Calculated properties

Formula, Symmetry, Case, lab value, Functional, Remark, Result
Ca3AlN3, P4/mmm, uniaxially strained by -1% along [001], -, PBEsol, -, "density of states within about 0.2 eV of the Fermi level 0.369 states/eV per atom; energy relative to the unstrained cell 0.590 meV/atom; uniaxial stress, positive in tension -1.263 GPa"
Au10InSn, C2/m, -, -, r²SCAN+SOC, -, formation energy -0.03 eV/atom
B2 ScAg, -, -, volume 19.86 Å³/atom (diffraction), PET-OMAD-S (machine-learned potential), -, volume 19.3 Å³/atom
RbLiCd3O4, Cm, uniaxially strained by +1% along [010], -, DD-r²SCANH, -, calculated band gap 2.87 eV
Ba2HfO4, I4/mmm, -, -, PET-OMAD-S (machine-learned potential), -, mean lattice thermal conductivity at 300 K 3.340 W/(m K); lattice thermal conductivity across the c axis at 300 K 3.819 W/(m K); lattice thermal conductivity along the c axis at 300 K 2.382 W/(m K); mean lattice thermal conductivity at 300 K with a single isotope of each element 3.346 W/(m K)
Au2NiIn, I-4m2, -, -, r²SCAN, -, phonon-limited resistivity at 300 K 11.9 μΩ cm
half-Heusler NbIrSn, -, -, -, LDA, doubtful: it includes the strain energy of another functional's geometry, formation energy -0.48 eV/atom
Cs3K2AuSb2, R-3m, -1.2% isotropic strain within the (0001) plane, -, r²SCAN, without LO-TO splitting, highest zone-center phonon frequency 159 cm-1